According to BLYP, Al$_{2}$Ru (Fm-3m) has a V/N of 18 Å3/atom.
According to GFN1-xTB (tight binding), ordered Sn$_{0.375}$Ge$_{0.625}$ (P3m1) (at p = 1 GPa) has a V/N of 27 Å3/atom.
At the PET-OMAD-S (machine-learned potential) level, Sc$_{6}$CdB$_{2}$Sb (P4/mmm) (under uniaxial strain of +1.2% in the [001] direction) shows a V/N of 20 Å3/atom.
According to rev-vdW-DF2, ordered TiSi$_{0.75}$Ge$_{0.25}$ (P2/m) has a V/N of 15 Å3/atom.
At the vdW-DF-cx level, SnSi2O6 (C2) shows a V/N of 13 Å3/atom.
At the r2SCAN meta-GGA level, ordered BaZr$_{0.5}$Ti$_{0.5}$O$_{3}$ (Fm-3m) (under uniaxial strain of -1% in the [111] direction) shows a V/N of 14 Å3/atom.
At the PBEsol+SOC level, half-Heusler ScAuSn shows a V/N of 22 Å3/atom. Experimentally, ScAuSn (F-43m) has a volume of 22.04 Å³/atom (diffraction).
According to PBE+U, CsNiSn3O8 (Cm) has a V/N of 14 Å3/atom.
At the r2SCAN meta-GGA level, MoFe2Al (Fm-3m) (remark: doubtful: the cell isn't fully relaxed) shows a V/N of 12 Å3/atom.
At the GGA-PBE level, rocksalt PbSe (Fm-3m) shows a V/N of 30 Å3/atom. When it is measured, the volume is 28.67 Å³/atom (298 K, diffraction).
According to PET-OMat-S (machine-learned potential), TiCo$_{6}$Ge$_{3}$Si$_{3}$ (P3m1) has a V/N of 12 Å3/atom.
At the GGA-PBE level, CrAu4 (I4/m) shows a V/N of 17 Å3/atom.
At the r2SCAN meta-GGA level, perovskite KTaO$_{3}$ (under uniaxial strain of -4.5% in the [111] direction) shows a V/N of 12 Å3/atom. In experiments on unstrained KTaO3 (Pm-3m), the volume is 12.69 Å³/atom (298 K, diffraction).
At the MACE-MPA-0 (machine-learned potential) level, CoZnO$_{3}$ (R-3) (under uniaxial strain of -0.5% in the [0001] direction) shows a V/N of 10 Å3/atom.
According to PET-OMat-S (machine-learned potential), NbWCo$_{4}$ (F-43m) has a V/N of 12 Å3/atom.
At the DFT-LDA level, TiSiC$_{2}$ (P3m1) shows a V/N of 11 Å3/atom.